Calculated properties

RuTa2 in No. 123 by r²SCAN => electronic density of states near the Fermi level (within about 0.2 eV) 0.773 states/eV per atom, isotropically averaged Drude plasma energy 3.954 eV, basal-plane Drude plasma energy ħω_p 4.378 eV, c-axis Drude plasma frequency 2.926 eV, ⟨ρλ⟩ (orientational average) 13.15 10⁻¹⁶ Ω m², basal-plane ρλ 10.61 10⁻¹⁶ Ω m²
CuPt2Zr in No. 139, on the lattice of TiPt2Cu by DFT-LDA => electronic density of states near the Fermi level (within about 0.2 eV) 0.348 states/eV per atom, average Fermi velocity 5.956 10⁵ m/s
ZnCuYLa in No. 216, on the lattice of LaYAgZn by HSE => electronic density of states near the Fermi level (within about 0.2 eV) 0.697 states/eV per atom, average Fermi velocity 4.418 10⁵ m/s
Zn3PbS2Te2 in No. 160 by optB86b-vdW => electronic density of states near the Fermi level (within about 0.2 eV) 0.213 states/eV per atom
SrRuO3 in I4/mcm, -1% biaxial strain in the (110) plane by r²SCAN => electronic density of states near the Fermi level (within about 0.2 eV) 0.247 states/eV per atom, spin polarization near EF -93.28 %, largest single-site spin moment (m_max) 1.234 μB, strain energy Es 3.106 meV/atom, average in-plane stress (tensile positive) -4.248 GPa; vs experiment: unstrained SrRuO3 (Pnma): ordered moment 1.4 μB (for Ru, neutron powder diffraction)
FeB-type TiSi in Pnma by revTPSS => electronic density of states near the Fermi level (within about 0.2 eV) 0.288 states/eV per atom
SrRhO3 in Imma by AM05 => electronic density of states near the Fermi level (within about 0.2 eV) 0.783 states/eV per atom, spin polarization near EF -26.23 %, largest single-site spin moment (m_max) 0.464 μB
SnNb2GaSb2 in P-4m2 by HSE => electronic density of states near the Fermi level (within about 0.2 eV) 0.317 states/eV per atom, Voigt–Reuss–Hill shear modulus 88.61 GPa, VRH Young's modulus 216.5 GPa, C11 214.0 GPa, C12 102.8 GPa, C13 63.28 GPa
Pd2CuSn4 in R-3m, +5.4% shear strain between [0001] and [1-100] by AM05 => electronic density of states near the Fermi level (within about 0.2 eV) 0.376 states/eV per atom
Ni2Sc2Si in No. 71 by GGA-PBEsol => electronic density of states near the Fermi level (within about 0.2 eV) 0.801 states/eV per atom, Voigt–Reuss–Hill shear modulus 47.72 GPa, VRH Young's modulus 127.8 GPa, isotropically averaged Drude plasma energy 4.274 eV, ⟨ρλ⟩ (orientational average) 10.42 10⁻¹⁶ Ω m², ν (Hill average) 0.339
Al3NiLa in No. 107 by DFT-LDA => electronic density of states near the Fermi level (within about 0.2 eV) 0.587 states/eV per atom
BaRuFeSe6 in P312 by r²SCAN (remark: doubtful: it relaxed to a cell whose proportions differ from the given one's by over 8%) => electronic density of states near the Fermi level (within about 0.2 eV) 0.432 states/eV per atom, spin polarization near EF 23.60 %, C11 60.56 GPa, C12 45.40 GPa, C13 27.54 GPa, C33 46.28 GPa
Ga2Pd in No. 225 by DFT-LDA => electronic density of states near the Fermi level (within about 0.2 eV) 0.361 states/eV per atom, average Fermi velocity 11.09 10⁵ m/s, Voigt–Reuss–Hill shear modulus 19.49 GPa, VRH Young's modulus 55.45 GPa, C11 136.5 GPa, C12 110.6 GPa
Nb4B2SnTe in No. 187, +2.4% uniaxial strain along [11-20] by r2SCAN+SOC => electronic density of states near the Fermi level (within about 0.2 eV) 0.380 states/eV per atom, strain energy Es 5.306 meV/atom, uniaxial tensile stress (negative in compression) 4.247 GPa
MnPdO2 in No. 166 by PBEsol+SOC => electronic density of states near the Fermi level (within about 0.2 eV) 0.596 states/eV per atom, largest single-site spin moment (m_max) 3.114 μB, max. abs. orbital moment on a single atom 0.021 μB
GaLu3C in No. 221 by PBEsol+SOC => electronic density of states near the Fermi level (within about 0.2 eV) 0.180 states/eV per atom
Hf3RuCN3 in Pm-3m, on the lattice of Hf3ZrCN3 by r²SCAN => electronic density of states near the Fermi level (within about 0.2 eV) 0.242 states/eV per atom, largest single-site spin moment (m_max) 0.000 μB
ErCsTe2 in No. 166 by DFT-LDA (remark: not the ground state) => electronic density of states near the Fermi level (within about 0.2 eV) 4.413 states/eV per atom, average Fermi velocity 0.341 10⁵ m/s, spin polarization near EF -94.17 %, largest single-site spin moment (m_max) 2.560 μB
PtRh2Hf in No. 123, on the lattice of HfRh2Ni by GGA-PBEsol => electronic density of states near the Fermi level (within about 0.2 eV) 0.547 states/eV per atom, average Fermi velocity 5.403 10⁵ m/s
Pd3MgCu2 in P-3m1 by r2SCAN+D3(BJ) => electronic density of states near the Fermi level (within about 0.2 eV) 0.368 states/eV per atom
CoCd2MgO4 in No. 160 by DFT-LDA (remark: not the ground state) => electronic density of states near the Fermi level (within about 0.2 eV) 0.391 states/eV per atom, spin polarization near EF -91.44 %, largest single-site spin moment (m_max) 2.603 μB
ordered In0.5Ga0.5As0.5Sb0.5 in No. 99 by r²SCAN => electronic density of states near the Fermi level (within about 0.2 eV) 0.342 states/eV per atom, average Fermi velocity 8.461 10⁵ m/s, isotropically averaged Drude plasma energy 5.406 eV, basal-plane Drude plasma energy ħω_p 6.460 eV, c-axis Drude plasma frequency 2.052 eV, ⟨ρλ⟩ (orientational average) 16.43 10⁻¹⁶ Ω m²
Ta4Ti in No. 166, -2.4% biaxial strain in the (0001) plane by mBEEF => electronic density of states near the Fermi level (within about 0.2 eV) 1.505 states/eV per atom, strain energy Es 17.26 meV/atom, average in-plane stress (tensile positive) -6.211 GPa
Pd3V in No. 221, +1.6% biaxial strain in the (111) plane by GGA-PBEsol (remark: not the ground state) => electronic density of states near the Fermi level (within about 0.2 eV) 1.173 states/eV per atom, average Fermi velocity 2.168 10⁵ m/s, spin polarization near EF 89.16 %, largest single-site spin moment (m_max) 1.348 μB, average in-plane stress (tensile positive) 6.107 GPa
Al2In2N3Sb in No. 25 by GGA-PBEsol => electronic density of states near the Fermi level (within about 0.2 eV) 0.206 states/eV per atom
Sn4Se5 in No. 87, on the lattice of Sn4S5 by HSE => electronic density of states near the Fermi level (within about 0.2 eV) 0.332 states/eV per atom
In2S2Te in No. 71, on the lattice of Lu2S2Te by revTPSS => electronic density of states near the Fermi level (within about 0.2 eV) 0.157 states/eV per atom
L12 GaFe3 in No. 221, +2% biaxial strain in the (001) plane, other dimensions held by GGA-PBEsol => electronic density of states near the Fermi level (within about 0.2 eV) 0.514 states/eV per atom, average Fermi velocity 2.640 10⁵ m/s, spin polarization near EF -25.49 %, largest single-site spin moment (m_max) 2.415 μB, strain energy Es 10.34 meV/atom, average in-plane stress (tensile positive) 7.025 GPa; vs experiment: unstrained GaFe3 (Fm-3m): ordered moment 1.7 μB (for Fe)
ZnAu2Al3 in No. 123 by LAK => electronic density of states near the Fermi level (within about 0.2 eV) 0.253 states/eV per atom
HfZrBi in I4/mmm by r²SCAN => electronic density of states near the Fermi level (within about 0.2 eV) 0.709 states/eV per atom
V2PdN in R3m by r2SCAN+rVV10 => electronic density of states near the Fermi level (within about 0.2 eV) 0.647 states/eV per atom, average Fermi velocity 3.059 10⁵ m/s
Ga4NP2Sb in No. 156, -1% uniaxial strain along [1-100] by GGA-PBEsol => electronic density of states near the Fermi level (within about 0.2 eV) 0.147 states/eV per atom, strain energy Es 0.400 meV/atom, uniaxial tensile stress (negative in compression) -0.767 GPa